First-principles data

When Ni2In-type MnNiSi (at 1.5 GPa) is calculated with HISS, the calculated bandgap is 0.00 eV.
We ran GW (G0W0@HSE06) on Sc2GaAlN4 (space group I-4) and found that its calculated bandgap is 4.22 eV.
When Sr2LiAuIn4 (space group Amm2) is calculated with r²SCAN+rVV10, the mean density of states in a window of roughly ±0.2 eV centred on EF is 0.382 states/eV per atom.
When Zr6MnSn2 intermetallic (space group P-62m, hexagonal) (at 8 GPa) is calculated with HSE06 hybrid DFT, the mean atomic volume is 20.1 A^3/atom.
When the magnesium silver fluoride MgAg2F8 (space group I422, tetragonal) is calculated with DFT-LDA (remark: doubtful), the hole eff. mass (directional harmonic avg.) is 2.217 m_0.
When unstrained GeO2 (P42/mnm) is measured, a = 4.395, c = 2.86 Å (X-ray diffraction). When unstrained GeO2 (rutile structure, P42/mnm) is measured, the density is 6.279 g/cm³ (298 K). When argutite (GeO2) (under uniaxial strain of -0.5% in the [100] direction) is calculated with DFT (PBEsol), the c-axis lattice parameter is 2.889 Å, the mass per unit volume is 6.155 g/cm^3, the mean distance to the closest neighbouring atom is 1.886 Å, the minimum first-shell distance around O is 1.886 Å, the maximum first-shell O–neighbour separation r_max is 1.914 Å and the average transverse strain is 0.162 %.
When SiGe8C (space group R3m, rhombohedral) is calculated with DFT (PBEsol), the formation energy from the elements is 0.27 eV atom⁻¹.
When the iron gold silicide Fe2Au5Si (space group Pbam, orthorhombic) is calculated with HSE06 hybrid DFT (remark: not the ground state), the formation energy from the elements is 0.05 eV atom⁻¹.